MACE-MPA-0 (machine-learned potential) gives hexagonal AgGeSb (P63mc) (lattice fixed to that of NaGeSb) (remark: without LO-TO splitting) a maximum zone-center phonon frequency (no LO-TO splitting) of 144 1/cm. GAM predicts that tetragonal Zr2Ag3 (I4/mmm) (remark: without LO-TO splitting) has a maximum zone-center phonon frequency (no LO-TO splitting) of 169 1/cm. r2SCAN predicts that orthorhombic BeZnTe2 (Pmn21) (-1.2% [001] uniaxial strain) (remark: without LO-TO splitting) has a maximum zone-center phonon frequency (no LO-TO splitting) of 480 1/cm. PBEsol predicts that rhombohedral LuTaC2 (R-3m) (remark: without LO-TO splitting) has a maximum zone-center phonon frequency (no LO-TO splitting) of 690 1/cm. PET-OMat-S (machine-learned potential) gives L12 Fe3Ga (remark: without LO-TO splitting) a maximum zone-center phonon frequency (no LO-TO splitting) of 276 1/cm. PBEsol gives monoclinic Cs2OsO2Cl4 (C2/m) (remark: without LO-TO splitting) a maximum zone-center phonon frequency (no LO-TO splitting) of 925 1/cm. PBEsol predicts that tetragonal Ag2CuTaTe4 (P-42m) (at a pressure of 3 GPa) (remark: without LO-TO splitting) has a maximum zone-center phonon frequency (no LO-TO splitting) of 218 1/cm. r2SCAN gives orthorhombic Ag2PbSTe2 (Cmc21) (remark: without LO-TO splitting) a maximum zone-center phonon frequency (no LO-TO splitting) of 230 1/cm. LDA predicts that rhombohedral In3Al2P2Sb3 (R3m) (remark: without LO-TO splitting) has a maximum zone-center phonon frequency (no LO-TO splitting) of 423 1/cm. PBEsol gives TaW3N4 (Amm2) (remark: without LO-TO splitting) a maximum zone-center phonon frequency (no LO-TO splitting) of 598 1/cm. PBEsol predicts that orthorhombic InGaAl2Sb4 (Pmm2) (remark: without LO-TO splitting) has a maximum zone-center phonon frequency (no LO-TO splitting) of 315 1/cm. PBEsol gives cubic AuIn (Pm-3m) (remark: without LO-TO splitting) a maximum zone-center phonon frequency (no LO-TO splitting) of 86 1/cm. r2SCAN+D3(BJ) gives BCl (P42/nmc) (at 1 GPa) (remark: without LO-TO splitting) a maximum zone-center phonon frequency (no LO-TO splitting) of 1385 1/cm. In the lab, BCl (P42/nmc) at ambient pressure shows a highest zone-centre phonon of 1302 cm⁻¹ (Raman and infrared spectroscopy). HSE06 predicts that tetragonal LaPdInGa2 (I-4m2) (lattice fixed to that of LaPdHgGa2) (remark: without LO-TO splitting) has a maximum zone-center phonon frequency (no LO-TO splitting) of 245 1/cm. PBEsol gives LiCuAl2Se4 (I-4) (remark: without LO-TO splitting) a maximum zone-center phonon frequency (no LO-TO splitting) of 381 1/cm. MACE-MPA-0 (machine-learned potential) gives tetragonal TaCoGe (P4/nmm) (remark: without LO-TO splitting) a maximum zone-center phonon frequency (no LO-TO splitting) of 286 1/cm. PBEsol gives monoclinic NaAlS2 (C2/c) (remark: without LO-TO splitting) a maximum zone-center phonon frequency (no LO-TO splitting) of 497 1/cm. GFN1-xTB (tight binding) gives trigonal WNb3SSe7 (P3m1) (remark: doubtful: it relaxed to a cell whose proportions differ from the given one's by over 8%; without LO-TO splitting) a maximum zone-center phonon frequency (no LO-TO splitting) of 315 1/cm. HSE06 predicts that γ-TiCu (P4/nmm) (+3% biaxial strain in the (110) plane) (remark: without LO-TO splitting) has a maximum zone-center phonon frequency (no LO-TO splitting) of 302 1/cm. PET-OMat-S (machine-learned potential) gives rhombohedral Li2TlPBr6 (R-3) (remark: without LO-TO splitting) a maximum zone-center phonon frequency (no LO-TO splitting) of 318 1/cm. rVV10 predicts that monoclinic PtCl3I (C2/m) (remark: without LO-TO splitting) has a maximum zone-center phonon frequency (no LO-TO splitting) of 303 1/cm. r2SCAN gives trigonal MgBe5S2Te4 (P3m1) (-3% [0001] uniaxial strain) (remark: without LO-TO splitting) a maximum zone-center phonon frequency (no LO-TO splitting) of 639 1/cm. PBEsol predicts that monoclinic Bi2O2S (C2/c) (remark: without LO-TO splitting) has a maximum zone-center phonon frequency (no LO-TO splitting) of 476 1/cm. HSE06+D3 gives 3R-MoSe2 (uniaxially strained by -3% along [11-20], zero transverse strain) (remark: without LO-TO splitting) a maximum zone-center phonon frequency (no LO-TO splitting) of 375 1/cm. Measurements on MoSe2 (monolayer, P63/mmc) find a highest zone-centre phonon of 355.1 cm⁻¹ (monolayer, 4 K, near-resonant Raman). r2SCAN predicts that monoclinic Ga3AlNAs3 (Pm) ((001) plane strained biaxially by +0.5%) (remark: without LO-TO splitting) has a maximum zone-center phonon frequency (no LO-TO splitting) of 512 1/cm. GFN1-xTB (tight binding) gives cubic WSe3 (Im-3) (-3% (001) biaxial strain, out-of-plane dimension fixed) (remark: without LO-TO splitting) a maximum zone-center phonon frequency (no LO-TO splitting) of 332 1/cm. HISS predicts that cassiterite (SnO2) ((100) plane strained biaxially by +0.75%) (remark: without LO-TO splitting) has a maximum zone-center phonon frequency (no LO-TO splitting) of 809 1/cm. Experiment gives unstrained SnO2 (P42/mnm) a highest zone-centre phonon of 781 cm⁻¹ (Raman). PBEsol gives tetragonal Ti4N3 (I4/mmm) (remark: without LO-TO splitting) a maximum zone-center phonon frequency (no LO-TO splitting) of 689 1/cm. PBEsol gives hexagonal ordered Ti2In0.5Al0.5 (P-6m2) (remark: without LO-TO splitting) a maximum zone-center phonon frequency (no LO-TO splitting) of 326 1/cm. PBEsol predicts that orthorhombic KBaTi2O6 (Pmm2) (remark: without LO-TO splitting) has a maximum zone-center phonon frequency (no LO-TO splitting) of 613 1/cm. r2SCAN gives hexagonal SrCaNCl (P63mc) (remark: without LO-TO splitting) a maximum zone-center phonon frequency (no LO-TO splitting) of 489 1/cm. r2SCAN gives orthorhombic YBi3O4Se2 (Amm2) ((001) plane strained biaxially by -0.5%) (remark: without LO-TO splitting) a maximum zone-center phonon frequency (no LO-TO splitting) of 528 1/cm.